Calculated properties

We ran r2SCAN meta-GGA on CaNbB4 [P6/mmm, hexagonal] and found that its volume is 10.4 Å³ per atom.
When Cs3Mn4P12O36 [Cm, monoclinic] is calculated with r2SCAN+U, the volume is 14.8 Å³ per atom. As measured, Cs3Mn4P12O36 (C2/m) has a volume of 14.48 Å³/atom (diffraction).
We ran r2SCAN meta-GGA on caesium tetrafluoroberyllate (Cs2BeF4) [Pnma, orthorhombic] and found that its volume is 19.1 Å³ per atom.
When CuAu2GeTe4 [I-4] is calculated with r2SCAN+rVV10, the volume is 28.3 Å³ per atom.